crystal & space group & system & method & result & expt. \\
\hline
magnesium oxide (MgO) & #225 & at 3 GPa & GGA-PBEsol & theoretical E$_{gap}$ 4.85 eV & MgO (Fm-3m) at ambient pressure: band gap 7.8 eV \\
hcp Sc & #194 & - & r2SCAN meta-GGA & average volume per atom 24.9 Å³/atom & volume 24.81 Å³/atom (diffraction) \\